[r2SCAN0] PdGd [Cmcm, #63]: V/N = 23.0 Å³/atom; vs lab value: volume 22.41 Å³/atom (diffraction)
[GGA-PBEsol] SnSr2Se5 [P2_12_12, #18]: formation energy = -1.20 eV/atom
[r2SCAN+D4] NiSc [Pm-3m, #221]: a-axis length = 3.137 Å; vs lab value: a = 3.171 Å (CsCl type)
[HSE06+D3] Li2In2GeSe6 [Cc]: calculated min. direct gap = 2.09 eV; vs lab value: band gap 2.3 eV (powder)
[HSE] Zn2Mo3O8 [P63mc]: a-axis length = 5.741 Å, c-axis length = 9.973 Å; vs lab value: a = 5.775, c = 9.915 Å (hexagonal)
[RPBE] tremolite (Ca2Mg5Si8O24H2): a-axis length = 10.158 Å, unit cell dimension b = 18.450 Å, c-axis length = 5.400 Å, crystallographic angle β = 103.77 °
[BLYP] vacancy-ordered double perovskite SnRb2Br6: formation energy = -1.21 eV/atom
[GGA-PBE] MnP-type NiSi [Pnma]: bulk modulus = 167 GPa; vs lab value: bulk modulus 165 GPa (powder, 300 K, synchrotron X-ray diffraction in a diamond anvil cell)
[vdW-DF3-opt2] FeSO4 [Pnma, #62]: calculated min. direct gap = 0.18 eV
[vdW-DF-cx] CeTe3 [Cmcm]: net magnetic moment μ = 0.14 μB/atom
[r2SCAN0] CeB4 [P4/mbm, #127]: V/N = 10.8 Å³/atom; vs lab value: volume 10.64 Å³/atom (diffraction)
[vdW-DF3-opt2] NiCr2O4 [Fd-3m]: net magnetic moment μ = 0.14 μB/atom; vs lab value: saturation moment per atom 0.0471 μB (spinel, 4 K)